Simulation summary

compound & symmetry & system & functional & remark & result & experiment \\
\hline
tetragonal GePt2SiTi2 & P-4m2, no. 115 & sheared by +6.75% between the [001] and [110] axes & PET-OMAD-S (machine-learned potential) & - & strain energy per atom 21.00 meV per atom; shear stress component 5.932 GPa & - \\
TiP-type zirconium monoarsenide & - & - & r²SCAN & - & average DOS within approximately ±0.2 eV of the Fermi level 0.324 states/eV per atom & - \\
GaAlN2 & R3m & at 4.5 GPa & GLLB-SC & - & conduction-band effective mass 0.25 m_e & - \\
trigonal ordered Ga0.5Al0.5As & P3m1, no. 156 & P = 2 GPa & GW (G₀W₀@PBE) & - & computed energy band gap 1.6 eV & - \\
hexagonal ordered MoAs0.5P0.5 & P-6m2, no. 187 & - & r²SCAN & - & elastic stiffness c13 150.4 GPa; elastic stiffness c33 458.9 GPa; elastic stiffness c44 165.6 GPa; ν (Hill average) 0.245; polycrystalline longitudinal elastic wave velocity vl 6.899 km s⁻¹; transverse elastic wave velocity in the polycrystal 4.010 km s⁻¹ & - \\
trigonal ordered ZnS0.5Te0.5 & P3m1, no. 156 & P = 2 GPa & GGA-PBEsol & - & lattice parameter a 3.994 Å; c-axis lattice parameter 6.587 Å; ρ_calc 5.301 g/cm³; average distance from each atom to its closest neighbor 2.379 Å; shortest S–neighbor distance in the first coordination shell 2.293 Å; first-shell S bond distance (max.) 2.391 Å & - \\
tetragonal CdSe3Zn2 & I-4m2, no. 119 & - & PBE+D4 & - & volume per atom 25 Å³ per atom & - \\
4H-silver & P63/mmc, no. 194 & -4.5% biaxial (0001) strain at constant perpendicular cell length & GGA-PBEsol & - & intrinsic resistivity at 300 K 1 μΩ-cm & unstrained Ag (Fm-3m): resistivity = 1.6 μΩ cm (300 K) \\
trigonal AgAl & P-3m1, no. 164 & - & PBE+SOC & doubtful & average DOS within approximately ±0.2 eV of the Fermi level 0.249 states/eV per atom & - \\
trigonal AlPtTi2 & P3m1, no. 156 & - & r²SCAN & - & formation energy -0.5 eV/atom & - \\
trigonal Ta2B (ditantalum boride) & P-3m1, no. 164 & - & GGA-PBEsol & without LO-TO splitting & maximum zone-center phonon frequency (no LO-TO splitting) 653 cm^-1 & - \\
zinc-blende cadmium selenide & - & biaxially strained by -1.6% in the (001) plane & HSE06@PBE & - & computed energy band gap 1.3 eV & unstrained CdSe (sphalerite, F-43m): band gap = 1.7 eV (300 K, direct) \\
hexagonal In2La & P63/mmc, no. 194 & - & DFT-LDA & - & volume per atom 26 Å³ per atom & - \\
Ca3Ga3Sn2GeH3 & R3 & - & PET-OMAD-S (machine-learned potential) & - & volume per atom 19 Å³ per atom & - \\
L12 Pt3Sn & - & P = 12 GPa & optB88-vdW & - & average DOS within approximately ±0.2 eV of the Fermi level 0.313 states/eV per atom; average Fermi velocity 3.100 10⁵ m/s & - \\
hexagonal MoP (molybdenum phosphide) & P-6m2, no. 187 & - & r²SCAN & - & average DOS within approximately ±0.2 eV of the Fermi level 0.373 states/eV per atom; average Fermi velocity 6.400 10⁵ m/s; direction-averaged ωp 5.492 eV; intraband plasma energy for polarisation parallel to the basal plane 5.174 eV; unscreened plasma frequency along c 6.077 eV; (ρλ)_avg over directions 11.42 10⁻¹⁶ Ω m² & - \\
Heusler Ga2IrLi & - & - & DFT-LDA & - & volume per atom 13 Å³ per atom & volume = 13.53 Å³/atom (diffraction) \\
tetragonal CNNb2 & P4/mmm, no. 123 & - & GGA-PBE & - & volume per atom 11 Å³ per atom & - \\
α-LiAlO2 & R-3m & - & HSE06@PBE & - & computed energy band gap 8.3 eV & - \\
rhombohedral AsB2Sb & R3m, no. 160 & P = 8 GPa & rSCAN & - & conduction-band effective mass 0.30 m_e & - \\
tetragonal Al2As2GaSb & I-4m2, no. 119 & - & PET-OMAD-S (machine-learned potential) & doubtful & average lattice thermal conductivity at 300 K 26.96 W/mK; in-plane (⊥ c) lattice thermal conductivity at 300 K 30.15 W/mK; mean phonon thermal conductivity κph at 300 K, excluding phonon-isotope scattering 27.31 W/mK & - \\
tetragonal B2NP & I-42d, no. 122 & biaxially strained by +1.5% in the (110) plane & GLLB-SC & - & computed energy band gap 3.5 eV & - \\
tetragonal AgAlCuZr & P4mm, no. 99 & at the lattice parameters of TiAgCuAl & DFT-LDA & - & average DOS within approximately ±0.2 eV of the Fermi level 0.610 states/eV per atom; average Fermi velocity 4.657 10⁵ m/s & - \\
rock-salt scandium antimonide & - & - & PET-OMAD-S (machine-learned potential) & - & formation energy -1.0 eV/atom & formation enthalpy = -224 kJ/mol (298 K, direct synthesis calorimetry) \\
tetragonal Ge2Sn & I41/amd, no. 141 & - & DFT-LDA & - & volume per atom 26 Å³ per atom & - \\
trigonal ordered Cd0.5Hg0.5S & P3m1, no. 156 & - & r2SCAN+D3(BJ) & - & volume per atom 25 Å³ per atom & - \\
tetragonal ordered ZnSe0.5Te0.5 & P-4m2, no. 115 & +1% uniaxial deformation along [001] & r2SCAN+rVV10 & - & conduction-band effective mass 0.13 m_e & - \\
tetragonal ordered CdSe0.5S0.5 & P-4m2, no. 115 & - & GGA-PBE & - & volume per atom 28 Å³ per atom & - \\
Zr2NbB6 & R-3m & - & PET-OMAD-S (machine-learned potential) & - & G_Hill 199.5 GPa; E_Hill 461.2 GPa; highest Γ-point phonon frequency of the simulation cell 754.7 cm^-1; enthalpy of mixing ΔH_mix from the P6/mmm end members ZrB2 and NbB2 -12.24 meV per atom; ν (Hill average) 0.156; polycrystalline longitudinal elastic wave velocity vl 8.697 km s⁻¹ & - \\
CaAlSiH & P3m1 & -3% biaxial strain in the (0001) plane, other dimensions held & PBEsol+D3 & doubtful: the gap is so narrow that the bands may be inverted & hole effective mass (harmonic mean over directions) 0.243 m_e & - \\
trigonal ordered Mg0.5Zn0.5O & P3m1, no. 156 & biaxially strained by +1% in the (0001) plane & GGA-PBEsol & - & transverse elastic wave velocity in the polycrystal 3.144 km s⁻¹; Debye temperature from elastic wave velocities 460.8 K & - \\
hexagonal AuIn2Sn & P-6m2, no. 187 & - & GGA-PBEsol & - & ρ × λ parallel to the c axis 8.898 10⁻¹⁶ Ω m² & - \\